DFT results

* Ca3P2 (calcium phosphide) (C2/m, #12), sodium dopant on a calcium site (Na_Ca): r²SCAN, against HSE06's band edges donor ionization energy ΔED from the conduction band edge 2.20 eV, EA − EV 0.51 eV, distance of the deepest charge transition level from the closer band edge 0.51 eV, peak position of the acceptor luminescence band 1.49 eV, classical carrier capture barrier ΔEb 1.25 eV
* KFeO2 (P213): DFT-PBEsol largest local moment 3.03 μB, magnetisation μ0M 0.00 T, FM stabilisation energy against the most favourable competing order -806 meV per magnetic atom; vs experimental value: KFeO2 (Pbca): ordered moment = 3.91 μB (for Fe, neutron powder diffraction)